Calculated properties

Co2Si (dicobalt silicide) (space group P6_3/mmc) / SevenNet-0 (machine-learned potential) / average volume per atom 10.6 Å³ per atom; vs measured: Co2Si (Pnma): volume = 10.89 Å³/atom (diffraction)
CdHgSSe (space group R3m) / PBEsol / average volume per atom 26.8 Å³ per atom
Ti3Nb3Al2C4 (space group P-3m1) / r2SCAN / average volume per atom 13.1 Å³ per atom
Sr2ZrTiO6 (space group I4/m), +0.75% biaxial strain in the (100) plane / rigid-ion Morse (force field) / average volume per atom 13.2 Å³ per atom
3R-tantalum(IV) sulfide / LDA / average volume per atom 18.0 Å³ per atom; vs measured: TaS2 (Fmm2): volume = 35.06 Å³/atom (diffraction)
TaNbP2 (space group P-6m2), at 8 GPa / r2SCAN+rVV10 / average volume per atom 15.2 Å³ per atom
layered perovskite distrontium titanate, under 2 GPa / WC / average volume per atom 13.3 Å³ per atom; vs measured: Sr2TiO4 (I4/mmm) at ambient pressure: volume = 13.58 Å³/atom (diffraction)
V2RuFe (space group P4/mmm), biaxially strained by +0.8% in the (100) plane / PBEsol / average volume per atom 12.4 Å³ per atom
ZrSe2 (zirconium(IV) selenide) (space group P-3m1), -4.5% [11-20] uniaxial strain / CHGNet 0.3.0+D3(BJ) (machine-learned potential) / average volume per atom 24.6 Å³ per atom
CoCu2Al3 (space group Fmm2) / SCAN / average volume per atom 13.2 Å³ per atom
gamma′-tetracobalt nitride / PET-OMat-S (machine-learned potential) / average volume per atom 10.3 Å³ per atom
BaSrHf2O6 (space group P4/mmm) / PBE / average volume per atom 14.4 Å³ per atom
rhombohedral indium sesquioxide / PET-OMat-S+D3(BJ) (machine-learned potential) / average volume per atom 13.0 Å³ per atom; vs measured: volume = 12.61 Å³/atom (diffraction)
CsZrCl3 (space group P6_3/mmc) / PET-OMat-S (machine-learned potential) / average volume per atom 30.9 Å³ per atom
LaYO3 (lanthanum yttriate) (space group P3m1) / MACE-MPA-0 (machine-learned potential) / average volume per atom 15.3 Å³ per atom
Mn3FeF8 (space group P2/m) / AM05 / average volume per atom 12.4 Å³ per atom